Simulation summary

With r²SCAN, we obtain for stannite copper zinc tin sulfide a bulk elastic modulus of 77 GPa. As measured, Cu2ZnSnS4 (ordered kesterite, I-4) has a bulk modulus of 74 GPa (300 K, high-pressure powder XRD).
With r²SCAN, we obtain for YScNi2Si4 (Amm2) a bulk elastic modulus of 135 GPa.